First-principles data

compound & space group & system & experiment & theory & remark & result \\
\hline
MgZn2O3 & I-4m2 & +2% biaxial strain in the (110) plane, other dimensions held & - & rigid-ion Morse (force field) & - & strain energy 8.095 meV per atom; half-trace of the in-plane stress tensor (compression negative) 5.236 GPa \\
TiV2Co & Immm & - & - & r2SCAN+rVV10 & - & V/N 13.0 Å³/atom \\
CuBiO2 & Pma2 & - & - & DFT-r2SCAN & - & a 4.762 angstrom; lattice parameter b 6.537 angstrom; theoretical density 7.627 g cm⁻³; mean nearest-neighbor separation 1.970 angstrom \\
Cu2CdSiS3Se & Cm & - & - & DFT-r2SCAN & - & reciprocal of the direction-averaged inverse hole effective mass 0.537 m₀; G_VRH 29.69 GPa; modulus of elasticity (Hill average) 79.00 GPa; ν (Hill average) 0.330; polycrystalline P-wave velocity 5.033 km s⁻¹ \\
HfNi2Al5 & I4/mmm & - & - & LDA (VWN) & - & electronic DOS in a window of about ±0.2 eV centered on the Fermi energy 0.302 states/eV per atom \\
ordered Mg0.5Zn0.5Te & P3m1 & - & - & DFT (LDA) & - & V/N 30.3 Å³/atom \\
AgCu & P4/mmm & uniaxially strained by -2% along [100] & - & EAM (force field) & - & strain energy 4.020 meV per atom; uniaxial stress (tension positive) -4.574 GPa \\
TmMn2Ge2 & I4/mmm & +3% biaxial strain parallel to (110), zero out-of-plane strain & - & DFT-PBEsol & - & calculated band gap 0.00 eV \\
SrCaS2O8 & R-3 & uniaxially strained by +0.8% along [0001] & - & DFT-HSE06 & - & CBM effective mass 0.48 m₀ \\
Mg2Ga & P-62c & at 2 GPa & Mg2Ga (P-62c) at ambient pressure: volume = 20.15 Å³/atom (diffraction) & OFR2 & - & V/N 18.6 Å³/atom \\
Mo2VSe2Te4 & P3m1 & -1% (0001) biaxial strain & - & vdW-DF2 & - & V/N 27.7 Å³/atom \\
MnCo5Tl6 & Cmmm & - & - & DFT-r2SCAN & doubtful: it relaxed to a cell whose proportions differ from the given one's by over 8% & total magnetic moment per atom 1.03 Bohr magnetons per atom \\
MgCd4Zn3Te8 & P3m1 & - & - & DFT-PBEsol & - & ΔE_f -0.42 eV/atom \\
Cs2Sr2PAs & P4mm & - & - & DFT-HSE06 & - & a 5.432 angstrom; lattice parameter c 8.211 angstrom; theoretical density 3.749 g cm⁻³; mean nearest-neighbor separation 3.254 angstrom; minimum distance from Cs to its nearest neighbors 3.577 angstrom; longest center-to-vertex distance in the Cs coordination polyhedron 3.607 angstrom \\
Sb2Si3S9 & P6_3/m & -2% (0001) biaxial strain & - & PET-MAD-S 1.6+D3(BJ) (machine-learned potential) & - & strain energy 3.681 meV per atom; half-trace of the in-plane stress tensor (compression negative) -1.171 GPa \\
Mn14CrCo & P4/mmm & at 8 GPa & - & DFT-PBEsol & - & V/N 10.1 Å³/atom \\
GaFeTa2O8 & Cm & - & - & DFT-PBEsol & - & V/N 12.6 Å³/atom \\
B2PAs & P3m1 & +1.2% biaxial strain in the (0001) plane & - & DFT-PBEsol & - & V/N 12.9 Å³/atom \\
Pb2LiCuS2F2 & P-4m2 & -3.6% (001) biaxial strain & - & DFT-r2SCAN & - & V/N 16.7 Å³/atom \\
calcium orthogermanate & Ama2 & keeping the Sr2GeO4 lattice & - & DFT-r2SCAN & doubtful: the result may have an error that comes from the set-up or the analysis & average first-shell bond length around the Ca site 2.517 angstrom \\
RuGe & C2/m & +1% uniaxial strain along [001] & - & optPBE-vdW & - & electronic DOS in a window of about ±0.2 eV centered on the Fermi energy 0.724 states/eV per atom \\
Pb3BiO6 & R-3 & - & - & SevenNet-l3i5 (machine-learned potential) & - & ΔE_f -0.98 eV/atom \\
Co4NiCu5 & Cm & -1.2% (100) biaxial strain & - & DFT-PBEsol & - & a 9.264 angstrom; lattice parameter b 2.421 angstrom; lattice parameter c 9.579 angstrom; theoretical density 9.475 g cm⁻³; mean nearest-neighbor separation 2.406 angstrom; minimum distance from Ni to its nearest neighbors 2.421 angstrom \\
Co2AlSn2 & P-3m1 & - & - & MACE-MPA-0 (machine-learned potential) & - & ΔE_f -0.18 eV/atom \\
LaPt2Ga2 & P4/nmm & - & - & DFT-PBEsol & - & lowest zone-center optical phonon frequency (negative if imaginary) 51.39 cm-1 \\
GeSi7C2 & Imm2 & +2.25% shear strain between [010] and [001] & - & GFN1-xTB (tight binding) & - & electronic DOS in a window of about ±0.2 eV centered on the Fermi energy 0.064 states/eV per atom \\
PtAu15 & P-6m2 & - & - & EAM (force field) & - & bulk elastic modulus 166 GPa \\
zirconium monoboride & Pnma & keeping the TiB lattice & - & DFT-HSE06 & - & electronic DOS in a window of about ±0.2 eV centered on the Fermi energy 0.401 states/eV per atom; G_VRH 211.0 GPa; modulus of elasticity (Hill average) 534.8 GPa; ν (Hill average) 0.267; polycrystalline P-wave velocity 9.050 km s⁻¹; transverse sound velocity v_t of the polycrystalline aggregate 5.101 km s⁻¹ \\
Co6NiGe4 & P3m1 & - & - & DFT-HSE06 & - & total magnetic moment per atom 0.75 Bohr magnetons per atom \\
Pb4ZnS4Te & I4/m & - & - & DFT-PBEsol & - & ΔE_f -0.44 eV/atom \\
SnPSe & Pnna & -1% (001) biaxial strain & - & rev-vdW-DF2 & - & V/N 27.2 Å³/atom \\
CdInN & P4/nmm & - & - & rev-vdW-DF2 & - & ΔE_f 0.42 eV/atom \\